DFT results

With r2SCAN meta-GGA, we obtain for spinel cadmium thioaluminate a volume of 19.5 Å³ per atom. Experiment gives CdAl2S4 (I-4) a volume of 22.82 Å³/atom (diffraction).
With r2SCAN+rVV10, we obtain for BiRhBr in No. 14 a volume of 23.4 Å³ per atom.
With r2SCAN meta-GGA, we obtain for ScCoSi in No. 189 (spin polarisation off) a volume of 14.2 Å³ per atom.
Calculations on VMn₃Rh₄ in No. 229 with r2SCAN meta-GGA yield a volume of 13.9 Å³ per atom.